DFT results

Sr3Mg4Zn2N6 in C2/m by r²SCAN => bulk modulus 108 GPa
Mn2PdAl2B2 in Cmmm by r²SCAN => bulk modulus 142 GPa
Fe3Co2Ir3 in R-3m by r²SCAN => bulk modulus 238 GPa
Pr3Os in Pnma by r²SCAN => bulk modulus 49 GPa
Ta2MnB2 in P4/mbm by r²SCAN => bulk modulus 257 GPa
ZnGaAlO4 in Imma by r²SCAN => bulk modulus 204 GPa
ZnF2 in Pa-3 by r²SCAN => bulk modulus 132 GPa; vs expt.: ZnF2 (P42/mnm): bulk modulus 105 GPa
zinc metavanadate (ZnV2O6) in Pbcn by r²SCAN => bulk modulus 161 GPa; vs expt.: ZnV2O6 (monoclinic ambient phase, C2/m): bulk modulus 129 GPa (300 K, high-pressure synchrotron powder XRD)
Fe2CoNi in P2/m by r²SCAN => bulk modulus 192 GPa
Si13As9 in P2/m by r²SCAN => bulk modulus 19 GPa
TlSbO2 in P2/c by r²SCAN => bulk modulus 19 GPa
samarium oxybromide (SmOBr) in P4/nmm by r2SCAN+rVV10 => bulk modulus 40 GPa
ScNb2N2H in P-3m1 by r²SCAN => bulk modulus 254 GPa
Mn3Ta2O8 in I4_1/a by r²SCAN => bulk modulus 141 GPa
LuCu6Ta7O22 in C2 by r²SCAN => bulk modulus 205 GPa
LiPdGa in P-3m1 by r²SCAN => bulk modulus 93 GPa
In3Se4 in R-3m by r2SCAN+rVV10 => bulk modulus 41 GPa
Li2PdSn in F-43m by r2SCAN+rVV10 => bulk modulus 75 GPa
hexagonal rhodium monoboride by r²SCAN => bulk modulus 295 GPa
POBr in P212121 by r2SCAN+rVV10 => bulk modulus 13 GPa
Ba2AgP in R-3m by r2SCAN+rVV10 => bulk modulus 25 GPa
pyrite-type iridium ditelluride by r2SCAN+rVV10 => bulk modulus 126 GPa; vs expt.: bulk modulus 126 GPa (powder)
RbAg2 in P6/mmm by r2SCAN+rVV10 => bulk modulus 25 GPa
KSi3As3 in Cmc2_1 by r2SCAN+rVV10 => bulk modulus 31 GPa